First-principles data

Task: estimate the r2SCAN+rVV10 result for cubic RbSnI3.
Answer: energy of formation -1.0 eV/atom

Task: estimate the HSE06 hybrid DFT result for NaSbTe2 in Fdd2.
Answer: volume 33 Å³/atom

Experimentally, KBiSe2 (R-3m) has a band gap of 1.09 eV (powder, diffuse reflectance).
Task: estimate the r2SCAN meta-GGA result for KBiSe2 in R-3m.
Answer: calculated band gap 1.5 eV

Task: estimate the DD-r2SCANH with spin-orbit coupling result for RbClO2 in Cmcm, No. 63.
Answer: calculated band gap 6.8 eV

Q: What does Boltzmann equation in r2SCAN give for RaCeN2 in P63/mmc, No. 194?
A: The mean lattice thermal conductivity at 300 K by the Boltzmann equation in r2SCAN is 1.99 W/(m K).

Task: estimate the GW (G₀W₀@r2SCAN) result for YP12I3 in P-1, No. 2 (start: r²SCAN).
Answer: calculated band gap 1.0 eV

Task: estimate the r2SCAN, of the electrons alone, at long wavelengths result for AlTaO4 in P3121, No. 152.
Answer: birefringence 0.020 and refractive index 1.630

Q: What does a constant relaxation time in r2SCAN with spin-orbit coupling give for NiHfS2 in P63mc, No. 186 (temperature: 600, doping: 21)?
A: The Seebeck coefficient with 10²¹ electrons per cm³ at 600 K from the bands alone is -170 μV/K and the Seebeck coefficient with 10²¹ holes per cm³ at 600 K from the bands alone is 36 μV/K.

Q: What does an optimally tuned hybrid (PBE-based, with a spin-orbit correction) give for KScSe2 in R-3m, No. 166?
A: The calculated excess of the least direct gap over the band gap, by the optimally tuned hybrid is 0.88 eV.

Task: estimate the r2SCAN meta-GGA result for NaNbO3 in P-1, No. 2.
Answer: net moment 0.0 μB/atom

Task: estimate the the Bethe-Salpeter equation (on r2SCAN's bands, from G0W0's gap) result for monoclinic Y2WO6 (gap: G0W0).
Answer: calculated photon energy of the first bright exciton (counted from G0W0's gap) 4.43 eV

Q: What does r2SCAN+rVV10 give for Mg3ZrN in P3m1, No. 156?
A: The net moment is 0.0 μB/atom.